Computed values

Formula & Space group & Case & Functional & Remark & Result & observed \\
\hline
MoRh$_2$ & Immm & - & PBEsol & - & lowest zone-center optical phonon frequency (negative if imaginary) 142.8 cm⁻¹ & - \\
Sr$_2$PtPd$_3$ & R$\bar{3}$m & +0.8% biaxial strain in the (10-10) plane & HSE06 & - & calculated energy band gap 0.0 eV & - \\
CdHgSnGeAs$_4$ & I$\bar{4}$ & - & HSE06 & - & electronic DOS in a window of about ±0.4 eV centered on the Fermi energy 0.064 states/eV per atom; Cd$_2$SnGeAs$_4$–Hg$_2$SnGeAs$_4$ mixing energy (I$\bar{4}$2m endmembers as reference) 0.490 meV/atom & - \\
Nb$_3$Se$_2$Te$_4$ & P3m1 & at 2 GPa & HSE06 & - & calculated energy band gap 0.0 eV & - \\
ordered BaS$_{0.2}$Se$_{0.8}$ & Immm & - & r2SCAN & - & lowest zone-center optical phonon frequency (negative if imaginary) 51.44 cm⁻¹; Tr(κ$_L$)/3 at 300 K 5.011 W/(m K); direction-averaged lattice contribution to the thermal conductivity at 300 K with every element isotopically pure 5.065 W/(m K) & - \\
BaSe$_3$ & C2/m & - & rev-vdW-DF2 & - & heat of formation -1.0 eV per atom & - \\
BiO$_2$ & C2/c & -1.6% uniaxial strain along [100] & PET-OMat-S (machine-learned potential) & - & cell volume per atom 15 Å³/atom & unstrained BiO2 (C2/c): volume = 13.98 Å³/atom (diffraction) \\
Sb$_4$Te$_4$SeS & P2/m & - & rVV10 & - & Hill shear modulus 20.52 GPa; Young's modulus (Voigt–Reuss–Hill average) 51.66 GPa; Poisson's ratio ν$_H$ in the Hill approximation 0.259; longitudinal acoustic velocity (polycrystalline average) 3.289 km s⁻¹; isotropic aggregate V$_S$ 1.876 km s⁻¹; elastic Debye temperature θ$_D$ 196.4 K & - \\
KLi2Sb & R-3m & - & PBEsol & - & heat of formation -0.6 eV per atom & - \\
Al$_3$P$_2$As & Imm2 & -0.8% biaxial strain in the (001) plane & PBEsol & - & cell volume per atom 21 Å³/atom & - \\
In$_3$PAsSb & P3m1 & - & r2SCAN & - & bulk elastic modulus 54 GPa & - \\
D019 Fe3Sn & P63/mmc & +1% uniaxial strain along [1-100], other dimensions held & r2SCAN & - & lowest zone-center optical phonon frequency (negative if imaginary) 99.86 cm⁻¹ & - \\
zinc-blende AlP & F-43m & +2.4% uniaxial strain along [111] & r2SCAN & - & a-axis length 5.506 Å; D$_{calc}$ 2.307 g/cm^3; nearest-neighbor distance averaged over all atoms 2.377 Å; smallest first-neighbour distance of aluminum 2.377 Å; largest Al–ligand distance in the first coordination shell 2.405 Å; mean lateral strain ε$_{lat}$ -0.464 % & unstrained AlP (cubic, F-43m): density = 2.4 g/cm³ (300 K); unstrained AlP (sphalerite, F-43m): a = 5.451 Å (298 K) \\
Si4GeSn3 & Cmm2 & - & PBEsol & - & cell volume per atom 25 Å³/atom & - \\
La$_4$N$_2$S$_3$ & C2/c & -1.5% uniaxial strain along [010] & r2SCAN & - & lowest zone-center optical phonon frequency (negative if imaginary) 66.72 cm⁻¹; ⟨ε$_∞$⟩ 6.327; isotropically averaged refractive index n(λ → ∞) 2.515 & - \\
Sc$_3$NbN$_4$ & Cmmm & - & r2SCAN & - & electronic DOS in a window of about ±0.2 eV centered on the Fermi energy 0.235 states/eV per atom & - \\
NbW$_3$VC$_5$ & P3m1 & - & PET-OMat-S (machine-learned potential) & - & C44 156.9 GPa; Poisson's ratio ν$_H$ in the Hill approximation 0.253; longitudinal acoustic velocity (polycrystalline average) 7.088 km s⁻¹; isotropic aggregate V$_S$ 4.077 km s⁻¹; elastic Debye temperature θ$_D$ 614.8 K & - \\
MgZrRu$_4$ & F$\bar{4}$3m & - & AM05 & - & cell volume per atom 16 Å³/atom & - \\
LuAl & Pm$\bar{3}$m & -0.8% uniaxial strain along [001] & SevenNet-l3i5 (machine-learned potential) & - & lowest zone-center optical phonon frequency (negative if imaginary) 234.3 cm⁻¹ & - \\
ordered Rb$_2$S$_{0.5}$Se$_{0.5}$ & R$\bar{3}$m & - & HSE06 & doubtful: it includes the strain energy of another functional's geometry & heat of formation -1.1 eV per atom & - \\
Y$_2$ScGaN & P4/mmm & - & PBEsol & - & electronic DOS in a window of about ±0.2 eV centered on the Fermi energy 0.419 states/eV per atom; Hill shear modulus 75.18 GPa; Young's modulus (Voigt–Reuss–Hill average) 181.3 GPa; C11 221.8 GPa; C12 32.63 GPa; C13 50.57 GPa & - \\
Pb$_3$SnSe$_3$Te & R3m & -3% biaxial strain in the (0001) plane & PBEsol & - & cell volume per atom 28 Å³/atom & - \\
GeTi$_2$SiSb$_2$ & P$\bar{4}$m2 & - & PBEsol & - & calculated energy band gap 0.0 eV & - \\
GeAsSe & Pnna & +3% biaxial strain in the (001) plane & DD-PBE0 & - & calculated energy band gap 1.7 eV & - \\
Ga$_3$AlSbAs$_3$ & Pmm2 & - & HSE06 & - & calculated energy band gap 1.2 eV & - \\
Ga4NAs2P & I-42m & - & rev-vdW-DF2 & doubtful: it includes the strain energy of another functional's geometry & heat of formation -0.3 eV per atom & - \\
In$_4$AlN$_2$As$_3$ & R3m & - & LDA & doubtful: it includes the strain energy of another functional's geometry & heat of formation -0.1 eV per atom & - \\
KNa3Pt2H4 & P-4m2 & - & WC & - & average electron effective mass 0.35 mₑ & - \\
LaZnSi$_3$ & I$\bar{4}$m2 & - & r2SCAN & - & cell volume per atom 19 Å³/atom & - \\
Cs$_4$KCuO$_2$Te & P4/mmm & - & PBEsol & - & C33 42.09 GPa; C44 4.88 GPa; Poisson's ratio ν$_H$ in the Hill approximation 0.336; longitudinal acoustic velocity (polycrystalline average) 2.684 km s⁻¹; isotropic aggregate V$_S$ 1.333 km s⁻¹; elastic Debye temperature θ$_D$ 136.6 K & - \\
SrAgSn & P6$_3$/mmc & - & HSE06 & doubtful & electronic DOS in a window of about ±0.2 eV centered on the Fermi energy 0.356 states/eV per atom & - \\
Co$_3$Ag$_2$Cu & C2/m & - & EAM (force field) & - & bulk elastic modulus 144 GPa & - \\